DFT results

Sc6Sn2C (#225)
functional: HSEsol
density of states within about 0.2 eV of the Fermi level: 0.819 states/eV per atom

B2 CoHf (#221)
functional: DFT-r2SCAN
remark: not the ground state; doubtful
volume: 16 Å³ per atom
expt.: volume 15.84 Å³/atom (diffraction)